r2SCAN predicts that Y3Pd2Zn [P4/mmm] has a V/N of 22 Å³/atom. r²SCAN+rVV10 gives niobium tungsten selenide (NbWSe4) [#10] a V/N of 21 Å³/atom. PET-OMAD-S (machine-learned potential) predicts that Ag2CdPbSe2Te2 [#42] has a V/N of 31 Å³/atom. PET-MAD-S 1.6 (machine-learned potential) gives lead cadmium zinc selenide (PbCd2ZnSe4) [#6] a V/N of 28 Å³/atom. r2SCAN predicts that In4Sb3Bi [#215] has a V/N of 36 Å³/atom. MACE-MPA-0 (machine-learned potential) predicts that scandium copper oxide (ScCuO2) [#113] has a V/N of 11 Å³/atom. Experimentally, ScCuO2 (P63/mmc) has a volume of 12.77 Å³/atom (100 K, diffraction). PET-OMat-S (machine-learned potential) gives Ga2AlP2As [#119] (pressurized to 1 GPa) a V/N of 21 Å³/atom. r²SCAN+D3(BJ)-ATM predicts that ordered Sr0.5Ca0.5YAu2Zn2 [#12] has a V/N of 22 Å³/atom. N12 predicts that the Co-Fe compound Co2Fe3 [#12] has a V/N of 11 Å³/atom. HSE06+D3 gives rhodium indium bromide (RhInBr6) [#5] a V/N of 30 Å³/atom. rVV10 predicts that ScClI2 [#8] has a V/N of 40 Å³/atom. PBEsol predicts that B2 CoGa (pressurized to 3 GPa) has a V/N of 11 Å³/atom. As measured, CoGa (Pm-3m) at ambient pressure has a volume of 11.98 Å³/atom (diffraction). BEEF-vdW predicts that the Hf-Au compound HfAu2 [#139] has a V/N of 19 Å³/atom. PBEsol predicts that BaCuAgSnGe [#44] has a V/N of 23 Å³/atom. LDA predicts that ordered Ba0.5Sr0.5AgZn [#164] has a V/N of 25 Å³/atom. PBEsol gives Ti2AlN [P63/mmc] (-2% uniaxial strain along [1-100]) a V/N of 13 Å³/atom. LDA predicts that the Zr-Pt-Zn compound ZrPt2Zn [#225] has a V/N of 16 Å³/atom. r²SCAN+D3(BJ) predicts that Hg3Zn2Te5 [I-4m2] (+1.2% uniaxial strain along [001]) has a V/N of 32 Å³/atom. HSE06 predicts that Ti2Sn [P63/mmc] has a V/N of 18 Å³/atom. When it is measured, the volume is 17.81 Å³/atom (diffraction). r²SCAN+D3(BJ) predicts that Sr3Sc2Li2O5Se2 [#139] has a V/N of 16 Å³/atom. PBEsol+D3 gives LiSr2NSe [#123] a V/N of 21 Å³/atom. HSE06+D3 gives YHBrI [P63mc] (at 2 GPa) a V/N of 23 Å³/atom. r2SCAN predicts that BaHfS3 [Cmmm] has a V/N of 25 Å³/atom. PBEsol+D3(BJ) predicts that GeInSbSe [#156] (remark: doubtful: it relaxed to a cell whose proportions differ from the given one's by over 8%) has a V/N of 27 Å³/atom. PBEsol gives the Sr-Cu-Zn compound Sr2CuZn [#160] a V/N of 31 Å³/atom. r2SCAN gives silver hexafluoroantimonate [#148] (remark: doubtful: it relaxed to a cell whose proportions differ from the given one's by over 8%) a V/N of 16 Å³/atom. Experiment gives AgSbF6 (Ia-3) a volume of 14.93 Å³/atom (diffraction). AM05 predicts that the Ti-Mo-Cu compound Ti2MoCu [#225] has a V/N of 15 Å³/atom. MS-B86bl predicts that LaYPt2 [Amm2] (+0.8% biaxial strain in the (001) plane) has a V/N of 24 Å³/atom. PET-MAD-S 1.6 (machine-learned potential) predicts that IrCu8 [I4/mmm] (-1.5% uniaxial strain along [110]) has a V/N of 12 Å³/atom. LDA predicts that orthorhombic TiPd martensite (biaxially strained by +2.4% in the (100) plane) has a V/N of 15 Å³/atom. As measured, unstrained TiPd (Pm-3m) has a volume of 16.08 Å³/atom (diffraction). vdW-DF2 predicts that BaCu2Al [R-3m] has a V/N of 25 Å³/atom. r²SCAN-L predicts that TaMoCN [#25] has a V/N of 11 Å³/atom.